At the N12 level, InGaN2 (P-4m2) shows an energy of mixing ΔE_mix (reference states: GaN and InN, both in space group F-43m) of 50.53 meV atom⁻¹. According to PET-MAD-S 1.6 (machine-learned potential), SnHg6S3Te4 (Cm) has a wavenumber of the lowest-lying optical phonon at the Brillouin zone centre (negative if imaginary) of 17.31 cm-1. At the CAM-B3LYP level, SrO2 (Pna21) shows a volume of 14.9 Å3/atom. Experiment gives SrO2 (I4/mmm) a volume of 13.76 Å³/atom (diffraction). At the DFT-PBEsol level, Si2CN4 (Aea2) (uniaxial ε_[100] = +2.4%, ε_⊥ = 0) shows a wavenumber of the lowest-lying optical phonon at the Brillouin zone centre (negative if imaginary) of 111.5 cm-1. At the DFT-PBEsol level, CuAl2-type In2Cu (I4/mcm) (+4.5% shear strain between [001] and [100]) (remark: without LO-TO splitting) shows a maximum zone-center phonon frequency (no LO-TO splitting) of 174 cm-1. According to DFT-HSE06, InAl2 (R-3m) has a wavenumber of the lowest-lying optical phonon at the Brillouin zone centre (negative if imaginary) of 145.2 cm-1. At the DFT-r2SCAN level, SnGe5C2 (R3m) ((0001) biaxial strain, ε = +0.75%) (remark: without LO-TO splitting) shows a maximum zone-center phonon frequency (no LO-TO splitting) of 861 cm-1. At the SevenNet-l3i5 (machine-learned potential) level, YScTi (I4mm) shows a shear modulus (VRH average) of 15.66 GPa, a Young's modulus (Voigt–Reuss–Hill average) of 43.65 GPa, an elastic constant C11 of 94.23 GPa, an elastic constant C12 of 45.73 GPa, an elastic constant C13 of 62.97 GPa and an elastic constant C33 of 85.98 GPa. According to SevenNet-l3i5 (machine-learned potential), CuInGeS4 (I-4) ((100) biaxial strain, ε = +1%) has a volume of 23.2 Å3/atom. At the MACE-MPA-0 (machine-learned potential) level, BaCaAg4Sn4 (Cmmm) shows an E_form of -0.34 eV/atom. According to DFT (LDA), Ti4CuGa (I422) has a near-Fermi-level density of states (DOS, window half-width ≈ 0.2 eV) of 1.367 states/eV per atom. According to rVV10, nitrogen(IV) oxide (NO2) (P-1) (P = 4 GPa) has a volume of 10.9 Å3/atom. As measured, NO2 (P21/c) at ambient pressure has a volume of 13.54 Å³/atom (228 K, diffraction). According to DFT-PBEsol, tetragonal lead titanium oxide (shear strain of +4.5% between the [110] and [001] directions) (remark: doubtful: it relaxed to a cell whose proportions differ from the given one's by over 8%) has a total energy per atom referenced to zero strain of 4.499 meV atom⁻¹ and a shear component of the stress tensor of 2.579 GPa. According to BEEF-vdW, Cu2TeI6 (R-3) has an E_form of -0.35 eV/atom. At the DFT-HSE06 level, La2CuSbS5 (Ima2) shows a wavenumber of the lowest-lying optical phonon at the Brillouin zone centre (negative if imaginary) of -33.49 cm-1. According to WC, HfNbTi2N2 (Pm) has a theoretical VBM–CBM gap of 0.00 eV. According to mTASK, NaKTe (F-43m) (remark: doubtful) has a m_h* (harmonic average over directions) of 2.430 mₑ. At the optPBE-vdW level, TiIrCu2 (P4/nmm) shows a near-Fermi-level density of states (DOS, window half-width ≈ 0.2 eV) of 0.674 states/eV per atom. At the DFT-PBEsol level, Sr2CaBN3 (P4/mmm) shows a m_h* (harmonic average over directions) of 0.621 mₑ. At the DFT-r2SCAN level, HfFe5 (Cmmm) shows a net magnetic moment μ of 1.84 μB/atom. According to DFT-r2SCAN, Ge7Si (Cm) (shear strain of +6.75% between the [100] and [010] directions) has a wavenumber of the lowest-lying optical phonon at the Brillouin zone centre (negative if imaginary) of 65.49 cm-1. According to DFT-HSE06, Au2In2SnSb (P-4m2) has a volume of 24.8 Å3/atom. At the DFT-PBEsol level, K2NaNbO4 (I-4) shows a volume of 18.9 Å3/atom. According to MACE-MPA-0 (machine-learned potential), MgCdZn2 (Cmmm) has a volume of 18.7 Å3/atom. According to DFT-HSE06, Ga4NP2As (R3m) has a theoretical VBM–CBM gap of 0.00 eV. According to DFT-PBEsol, AgAuPbO2 (C2/c) has a volume of 17.2 Å3/atom. According to SevenNet-l3i5 (machine-learned potential), In2Ga2AsP2Sb (P2) (P = 1.5 GPa) (remark: without LO-TO splitting) has a maximum zone-center phonon frequency (no LO-TO splitting) of 318 cm-1. At the PBEsol+DMFT level, Hf3TiC2N2 (Cmmm) shows a largest persistent d-electron local moment in the paramagnet of 0.118 μB, a largest equal-time local magnetic moment of any d shell of 1.486 μB and a mass enhancement m*/m of 1.104. According to DFT-PBEsol, Ta2MoGa (P4/mmm) has a volume of 16.2 Å3/atom. At the DFT-HSE06 level, AuCuInGaTeSe3 (P1) shows a m_h* (harmonic average over directions) of 0.186 mₑ and an energy of mixing ΔE_mix (reference states: AuCuInGaTe4 and AuCuInGaSe4, both in space group I-4) of 8.309 meV atom⁻¹. According to DFT-PBEsol, Y3SbTe2 (Immm) has an E_form of -1.36 eV/atom. According to DFT (LDA), Mo2Si3C5 (R3m) has a volume of 11.0 Å3/atom.